DFT results

Task: estimate the HISS result for vanadium incorporated on the S sublattice (4-fold site) in MgS2O7 (P-1, No. 2) (1 in 8) (remark: doubtful).
Answer: calculated widest gap near the Fermi level 3.740 eV

Task: estimate the r2SCAN+D3(BJ) result for Ta2BaAs2O11 (R-3m, No. 166).
Answer: calculated widest gap near the Fermi level 3.342 eV and calculated gap between filled and empty levels 3.342 eV

Task: estimate the DD-r2SCANH result for a neutral O vacancy (V_O) (site 8 of 8) in TiZrGe2O8 (Cm, No. 8) (36-atom cell).
Answer: calculated widest gap near the Fermi level 3.700 eV and calculated gap between filled and empty levels 1.715 eV

Q: What does DD-r2SCANH give for SrW2O6 (strontium tungsten oxide) (C2/m, No. 12)?
A: The calculated widest gap near the Fermi level is 3.256 eV and the calculated gap between filled and empty levels is 3.256 eV.

Q: What does DFT-HSE06 give for vanadium incorporated on the W sublattice (next to 5 S and 1 Te) in a sheet of W2S3Te (1 in 12)?
A: The calculated widest gap near the Fermi level is 0.895 eV, the calculated gap between filled and empty levels is 0.389 eV, the net spin moment of the cell is 1 μB and the largest spin moment on one atom is 0.884 μB.

Experiment gives undoped GaN (P63mc) a band gap of 3.39 eV (bulk).
Q: What does evGW@r2SCAN give for Sc incorporated on the Ga sublattice (Sc_Ga) in B1 GaN (1 in 16)?
A: The calculated widest gap near the Fermi level is 1.734 eV and the calculated gap between filled and empty levels is 1.734 eV.

Task: estimate the DFT-HSE06 result for F substituting for O (site 4 of 4) in CaCuW2O8 (P-1) (1 in 32) (remark: doubtful).
Answer: calculated widest gap near the Fermi level 2.439 eV

Task: estimate the DFT-PBEsol result for La2YLuO6 (lanthanum yttrium lutetium oxide) (P21/c, No. 14).
Answer: calculated widest gap near the Fermi level 4.239 eV and calculated gap between filled and empty levels 4.239 eV

Task: estimate the DFT-PBEsol result for MgCdTe2 (Cm).
Answer: calculated widest gap near the Fermi level 1.452 eV and calculated gap between filled and empty levels 1.452 eV

Task: estimate the HLE16 result for Fr3Cu3As2 (francium copper arsenide) (R-3m, No. 166).
Answer: calculated widest gap near the Fermi level 1.852 eV and calculated gap between filled and empty levels 1.852 eV

Q: What does HISS give for CaPS3 (P21/c, No. 14)?
A: The calculated widest gap near the Fermi level is 4.932 eV and the calculated gap between filled and empty levels is 4.932 eV.

Task: estimate the DFT-HSE06 result for a neutral O interstitial defect (O_i) in HgRb2C4N4 (I41/amd, No. 141) (44-atom cell).
Answer: calculated widest gap near the Fermi level 3.665 eV, calculated gap between filled and empty levels 3.496 eV and net spin moment of the cell 2 μB

Task: estimate the PBEsol+D3(BJ) result for MgCd3Sn2O6 (magnesium cadmium tin oxide) (Pm, No. 6).
Answer: calculated widest gap near the Fermi level 0.567 eV and calculated gap between filled and empty levels 0.567 eV

When undoped SiO2 (phase not stated) is measured, the band gap is 9.1 eV (298 K).
Task: estimate the DFT-HSE06 result for C incorporated on the O sublattice (C_O) (site 3 of 8) in SiO2 (P1, No. 1) (1 in 32) (remark: doubtful).
Answer: calculated widest gap near the Fermi level 4.091 eV

Q: What does DFT-HSE06 give for ScIn2N3 (scandium indium nitride) (P-3m1, No. 164)?
A: The calculated widest gap near the Fermi level is 2.259 eV and the calculated gap between filled and empty levels is 2.259 eV.

Q: What does DFT-HSE06 give for hexagonal CdLiBO3?
A: The calculated widest gap near the Fermi level is 3.880 eV and the calculated gap between filled and empty levels is 3.880 eV.

Task: estimate the DFT-HSE06 result for a neutral Sb vacancy (V_Sb) (site 1 of 3) in B6P2AsSb3 (P3m1, No. 156) (48-atom cell).
Answer: calculated widest gap near the Fermi level 0.544 eV, calculated gap between filled and empty levels 0.544 eV, net spin moment of the cell 1 μB and largest spin moment on one atom 0.369 μB

Task: estimate the DSH result for a neutral Cu vacancy (V_Cu) in CuSeO4 (C2/c, No. 15) (36-atom cell) (remark: doubtful).
Answer: calculated widest gap near the Fermi level 3.438 eV

Task: estimate the DFT-r2SCAN result for Si substituting for Al (site 2 of 5) in Ga3Al5P5As3 (Cm) (5% Si).
Answer: calculated widest gap near the Fermi level 1.704 eV and calculated gap between filled and empty levels 0.000 eV

As measured, Al0.5In0.5P (alloy, F-43m) has a smallest direct gap of 2.69 eV (film, 5 K).
Q: What does DFT (LDA) give for Se incorporated on the P sublattice (Se_P) (site 1 of 6) in InAlP2 (indium aluminum phosphide) (Cm, No. 8) (1 in 18)?
A: The calculated widest gap near the Fermi level is 1.327 eV and the calculated gap between filled and empty levels is 0.000 eV.

Q: What does r2SCANh+SOC give for P incorporated on the As sublattice (P_As) (site 2 of 4) in AlGa6As4Sb3 (P1, No. 1) (1 in 8)?
A: The calculated widest gap near the Fermi level is 1.140 eV and the calculated gap between filled and empty levels is 1.140 eV.

Q: What does DFT-HSE06 give for IrGeP (Pmn21)?
A: The calculated widest gap near the Fermi level is 0.496 eV and the calculated gap between filled and empty levels is 0.496 eV.

Task: estimate the DFT-HSE06 result for Si substituting for O (6-fold site) in KNbO3 (Amm2) (1 in 18) (remark: doubtful).
Answer: calculated widest gap near the Fermi level 1.294 eV

Task: estimate the DFT-r2SCAN result for La2Y2Sc2O9 (lanthanum yttrium scandium oxide) (Cm, No. 8).
Answer: calculated widest gap near the Fermi level 4.228 eV and calculated gap between filled and empty levels 4.228 eV